When a (100) slab of iron(II) chloride (FeCl<sub>2</sub>) (space group P4<sub>2</sub>/mnm, No. 136) (8.9 Å thin film) is calculated with DFT (LDA) (remark: not the ground state), the work function Φ is 5.68 eV.

When TiMoC (11-20) (space group P3m1, No. 156) (7.5 Å thin film) is calculated with DFT-PBE, the work function Φ is 3.44 eV.

We ran DFT (LDA) on a (11-20) slab of molybdenum monophosphide (MoP) (space group P-6m2, No. 187) (8.0 Å thin film) and found that its work function Φ is 4.76 eV.

When a (010) slab of modderite (cobalt monoarsenide) (7.0 Å thin film) is calculated with DFT-PBE, the work function Φ is 4.90 eV.

We ran DFT-r2SCAN on a nanosheet of TiSnSe<sub>4</sub> (space group P2/m, No. 10) (1-layer slab) and found that its work function Φ is 5.78 eV.

When orthorhombic nickel monogermanide (100) (10.6 Å thin film) is calculated with DFT-PBEsol, the work function Φ is 4.69 eV.

We ran DFT (LDA) on ZrVP (001) (space group Pnma, No. 62) (7.8 Å thin film) and found that its work function Φ is 3.60 eV.

We ran DFT-PBE on a nanosheet of ZrMo<sub>2</sub>S<sub>6</sub> (space group Cm, No. 8) (1-layer slab) and found that its work function Φ is 6.03 eV.

We ran AM05 on a (100) slab of tungsten diphosphide (WP<sub>2</sub>) (space group C2/m, No. 12) (3.7 Å thin film) and found that its work function Φ is 4.62 eV.

We ran BLYP on the (001) surface of beta-FeB (space group Pnma) (4.0 Å film) and found that its work function Φ is 4.24 eV. When FeB (Pnma) is measured, the work function is 3.6 eV.

When MnCoCuAl (110) (space group P4mm, No. 99) (8.3 Å thin film) is calculated with DFT-PBEsol (remark: not the ground state), the work function Φ is 4.66 eV.

We ran DFT-PBE on CuAl2-type Zr<sub>2</sub>Ni (101) (10.2 Å thin film) and found that its work function Φ is 3.53 eV.

We ran DFT-PBE on K<sub>2</sub>NiAs<sub>2</sub> (100) (space group Cmcm, No. 63) (12.8 Å thin film) and found that its work function Φ is 1.92 eV.

When a (0001) slab of elemental tin (Sn) (space group P6<sub>3</sub>/mmc, No. 194) (hydrogen-terminated film, 15.1 Å thick) is calculated with DFT-PBEsol, the work function Φ is 4.47 eV.

We ran DFT (LDA) on B2 TiZn (110) (13.1 Å thin film) and found that its work function Φ is 4.81 eV.

We ran DFT-PBE on CaMg (11-20) (space group R-3m, No. 166) (3.7 Å thin film) and found that its work function Φ is 2.90 eV.

When TaNbN (11-20) (space group P3m1, No. 156) (6.2 Å thin film) is calculated with r2SCAN+SOC, the work function Φ is 3.61 eV.

When the (100) surface of CoNiSi4 (space group Pmmn) (3.8 Å film) is calculated with DFT-r2SCAN, the work function Φ is 4.68 eV.

We ran DFT-PBEsol on RuCuAl<sub>2</sub> (110) (space group P4/mmm, No. 123) (4.3 Å thin film) and found that its work function Φ is 4.78 eV.

We ran MS2 on a (111) film of Mo (about 13 Å thick, with Au for the outermost Mo) and found that its work function Φ is 4.74 eV.

We ran DFT-PBE on Ti<sub>2</sub>Nb<sub>5</sub> (110) (space group C2/m, No. 12) (13.5 Å thin film) and found that its work function Φ is 4.14 eV.

When a (100) film of Pd3In (about 8 Å thick ({110} on the underlying tetragonal axes), with Mg for the outermost In) is calculated with DFT-PBE, the work function Φ is 4.28 eV.

We ran DFT (LDA) on a nanosheet of hafnium(IV) telluride (HfTe<sub>2</sub>) (space group P-3m1, No. 164) (4L) and found that its work function Φ is 4.96 eV.

We ran PBE+D3(BJ) on I substituting for Te (site 2 of 4) in a sheet of BiSbSeTe2 (1 in 8) (remark: doubtful) and found that its work function Φ is 4.09 eV.

When PdNiSi<sub>2</sub> (010) (space group Pmn2<sub>1</sub>, No. 31) (16.1 Å thin film) is calculated with DFT-r2SCAN, the work function Φ is 4.87 eV.

We ran DFT-PBEsol on Ti<sub>4</sub>CN (100) (space group I-4m2, No. 119) (4.2 Å thin film) and found that its work function Φ is 3.61 eV.

We ran r2SCAN+rVV10 on NbCoPb (110) (space group F-43m, No. 216) (10.6 Å thin film) and found that its work function Φ is 4.39 eV.

When Zr<sub>4</sub>TaC<sub>5</sub> (110) (space group I4/mmm, No. 139) (6.9 Å thin film) is calculated with DFT-PBEsol, the work function Φ is 3.75 eV.

When TiWSi<sub>4</sub> (110) (space group F222, No. 22) (6.0 Å thin film) is calculated with optB86b-vdW, the work function Φ is 4.47 eV.

When Br substituting for S in a sheet of ZrS2 (1 in 24) is calculated with DFT-PBEsol (remark: doubtful), the work function Φ is 5.32 eV.

We ran DFT-PBEsol on face-centered cubic metallic rhodium (110) (8.0 Å thin film) and found that its work function Φ is 4.59 eV. Measurements on the (110) surface of Rh (Fm-3m) find a work function of 4.8 eV ((110) face).

When CoNiAsSb (11-20) (space group P3m1, No. 156) (5.6 Å thin film) is calculated with DFT-PBEsol, the work function Φ is 4.72 eV.